* Li7Si2B3O12 (P-4, tetragonal): r2SCAN volume 8.3 Å³ per atom
* K2Cr2HAsO10 (P31, trigonal): r2SCAN+rVV10 volume 14.9 Å³ per atom; vs experiment: volume = 15.62 Å³/atom (294 K, diffraction)
* Mg2SiS4 (Pnma, orthorhombic): r2SCAN volume 23.7 Å³ per atom
* Y4MgP3 (P63/mmc, hexagonal): r2SCAN formation energy -1.36 eV per atom
* BaSr2BN3 (P4/mmm, tetragonal): r2SCAN+rVV10 volume 18.8 Å³ per atom
* CsCl·2H2O (P4mm): r2SCAN+rVV10 formation energy -1.37 eV per atom
* In(OH)3·H2O (Pc, monoclinic): HSE06 theoretical least direct gap 5.18 eV
* KMn2HS2 (P4/mmm, tetragonal): r2SCAN formation energy -0.92 eV per atom
* Co6Ge (C2/m, monoclinic): r2SCAN magnetic moment 1.55 μB per atom
* Ba2AgWO6 (I4/m): r2SCAN density 7.55 g/cm³, cohesive energy 5.55 eV/atom
* Fe3HfN4 (R3m, rhombohedral): r2SCAN density 7.32 g/cm³, cohesive energy 5.52 eV/atom
* Ca4N3 (I-43d): r2SCAN largest atomic moment 0.29 μB, magnetisation 0.10 T, size of the spin polarisation at Fermi level 86 %, lead of parallel spins over the best other order 9 meV per magnetic atom